First-principles data

DFT (r2SCAN) gives HgZnC$_4$N$_4$S$_4$ in I$\bar{4}$ a wavenumber of the lowest-lying optical phonon at the Brillouin zone centre (negative if imaginary) of 31.47 1/cm, an average electronic part of the relative permittivity of 3.377, a long-wavelength index of refraction (isotropic average) of 1.838 and a birefringence (n$_e$ − n$_o$) of -0.183.
PET-OMat-S (machine-learned potential) predicts that TaTiW in Imma has an atomic volume of 17.1 Å^3/atom.
DFT (PBEsol) predicts that GeSi$_9$C$_2$ in Pmm2 has an atomic volume of 16.4 Å^3/atom.
vdW-DF3-opt1 predicts that NiIn2 in Fm-3m has a density of states within about 0.2 eV of the Fermi energy of 0.434 states/eV per atom and an avg. Fermi velocity v$_F$ of 9.836 10⁵ m/s.
DFT (r2SCAN) gives CaZn$_3$S$_2$Se$_2$ in R3m (remark: without LO-TO splitting) a highest phonon wavenumber at q = 0 (without LO–TO splitting) of 337 1/cm.
In experiments on TeO2 (P41212), the smallest direct gap is 3.79 eV (alpha-TeO2 (paratellurite), powder, diffuse reflectance spectroscopy). HISS+SOC predicts that paratellurite (TeO$_2$) has a calculated min. direct gap of 4.700 eV.
TM predicts that Ti$_2$VWN$_2$ in P4mm has a heat of formation of -0.55 eV/atom.
DFT (PBEsol) predicts that 2-MnP$_4$ (+1% biaxial strain in the (010) plane) (remark: without LO-TO splitting) has a highest phonon wavenumber at q = 0 (without LO–TO splitting) of 526 1/cm.
DFT (r2SCAN) gives Ti$_2$BTe in R$\bar{3}$m a room-temperature resistivity of 38.1 μΩ-cm.
DFT (PBEsol) gives Zr$_3$CN$_2$ in P$\bar{3}$m1 (on the lattice of Ti3CN2) an out-of-plane (c-axis) ρλ product of 7.179 10⁻¹⁶ Ω m².
DFT (r2SCAN) predicts that Pb$_4$Cd$_2$Se$_5$Te in P$\bar{3}$m1 has a unit-cell edge length a of 4.297 Å, a lattice parameter c of 21.05 Å, a volumetric mass density of 7.776 g/cm^3 and an average nearest-neighbor distance of 3.013 Å.
MACE-MPA-0+D3(BJ) (machine-learned potential) gives LiAgIn$_2$SeS$_3$ in P1 an incompressibility of 46 GPa.